Simulation summary

compound; symmetry; system; theory; remark; result; measured
Mg3Au2Ag; P4/mmm; on the lattice of Mg3Ir2Ag; r²SCAN+rVV10; -; density of states within about 0.2 eV of the Fermi energy 0.238 states/eV per atom; -
Al1 Pd1 Rh1 Zn1; No. 99; under uniaxial strain of -1.5% in the [110] direction; rVV10; doubtful: this method may have relaxed the cell to another structure than the given one; "density of states within about 0.2 eV of the Fermi energy 0.354 states/eV per atom; average Fermi velocity 5.842 10⁵ m/s; strain-induced change in total energy 1.138 meV per atom; applied uniaxial stress (σ > 0 for tension) -0.172 GPa"; -
Sr2Au3Ga; Pmm2; -; MS0; -; density of states within about 0.2 eV of the Fermi energy 0.491 states/eV per atom; -
Hf1 O1 Sc2 Ta1; No. 123; -; r²SCAN+SOC; -; density of states within about 0.2 eV of the Fermi energy 0.860 states/eV per atom; -
YB2 (yttrium diboride); No. 12; keeping the YC2 lattice; N12; -; density of states within about 0.2 eV of the Fermi energy 0.343 states/eV per atom; -
Ca1 Ni2 Zn2; No. 139; -; PBEsol; -; "density of states within about 0.2 eV of the Fermi energy 0.472 states/eV per atom; G_VRH 32.03 GPa; polycrystalline Young's modulus (Hill) 86.17 GPa; c11 128.1 GPa; c12 56.47 GPa; c13 84.50 GPa"; -
Pt2 S3 Se3 Ta1; No. 156; -2.4% axial strain along [1-100] at fixed cross-section; r²SCAN+rVV10; -; density of states within about 0.2 eV of the Fermi energy 0.232 states/eV per atom; -
C4 Pt1 Si4 Sn1; No. 156; (11-20) biaxial strain, ε = +0.5%; HSE12s+SOC; -; "density of states within about 0.2 eV of the Fermi energy 0.138 states/eV per atom; strain-induced change in total energy 0.846 meV per atom; average in-plane stress (tensile positive) 2.042 GPa"; -
Ti3CuZn2; P4mm; -; LDA; -; "density of states within about 0.2 eV of the Fermi energy 0.848 states/eV per atom; largest single-site spin moment (m_max) 0.000 μB"; -
InAu2Sb; R-3m; +1.6% uniaxial strain along [1-100]; r²SCAN; -; "density of states within about 0.2 eV of the Fermi energy 0.434 states/eV per atom; average Fermi velocity 11.09 10⁵ m/s; strain-induced change in total energy 0.462 meV per atom; applied uniaxial stress (σ > 0 for tension) 0.387 GPa"; -
As1 B1 Ga1 Sb1; No. 25; -; PBEsol; -; "density of states within about 0.2 eV of the Fermi energy 0.063 states/eV per atom; G_VRH 50.41 GPa; polycrystalline Young's modulus (Hill) 125.2 GPa; Voigt-Reuss-Hill Poisson ratio ν_VRH 0.242; estimated Vickers hardness (empirical correlation) 7.611 GPa; longitudinal acoustic velocity (polycrystalline average) 5.113 km/s"; -
Ga5N2P3; Imm2; -; SOGGA; -; density of states within about 0.2 eV of the Fermi energy 0.013 states/eV per atom; -
delafossite PdCoO2; -; [11-20], [0001] shear strain component = +2.4%; PBEsol; -; "density of states within about 0.2 eV of the Fermi energy 0.191 states/eV per atom; average Fermi velocity 4.466 10⁵ m/s; Drude plasma energy ħω_p averaged over directions 3.555 eV; (ρλ)_avg over directions 22.59 10⁻¹⁶ Ω m²; strain-induced change in total energy 1.123 meV per atom; stress in shear 1.487 GPa"; unstrained PdCoO2 (R-3m): plasma energy = 4.09 eV (single crystal, in the basal plane, Drude fit to the optical conductivity)
Ca1 Cd4 Zn2; No. 139; -; PBEsol; -; density of states within about 0.2 eV of the Fermi energy 0.291 states/eV per atom; -
C1 Si1 V2; No. 31; -; HSE06; -; density of states within about 0.2 eV of the Fermi energy 0.276 states/eV per atom; -
Au3Cu; Pm-3m; -; WC; doubtful; density of states within about 0.2 eV of the Fermi energy 0.323 states/eV per atom; -